According to HSE06@PBE, K5Cl3Br2 (space group C2/m) has a computed bandgap energy of 5.78 eV.
At the HSE03 level, a 2D sheet of β-PbO (1-layer) shows a computed bandgap energy of 3.51 eV. When bulk PbO (massicot, Pbcm) is measured, the band gap is 2.8 eV.
According to r2SCANh, ordered Hf₀.₅Zr₀.₅O₂ (space group I4₁/a) has a computed bandgap energy of 5.77 eV.
According to HSE06@PBE, the (101̄0) surface plane of wurtzite ZnSe (space group P6₃mc) (13.8 Å thick film) has a computed bandgap energy of 2.69 eV. Experiment gives bulk ZnSe (wurtzite, P63mc) a band gap of 2.8 eV.
At the PBE level, the (100) surface plane of Cu₅Pd (space group C2/m) (6.3 Å thick film) shows a computed bandgap energy of 0.00 eV.
At the WC level, a (10-10) film of Sr (about 11 Å thick, with Mg for the outermost Sr) shows a computed bandgap energy of 0.00 eV.
At the PBE level, Ga2AlInO6 (space group R3) shows a computed bandgap energy of 2.49 eV.
At the PBE+D3(BJ) level, SnSSe (space group P2/m) shows a computed bandgap energy of 0.72 eV. Experimentally, SnSSe (alloy, P-3m1) has a band gap of 1.59 eV (nanostructure, diffuse reflectance).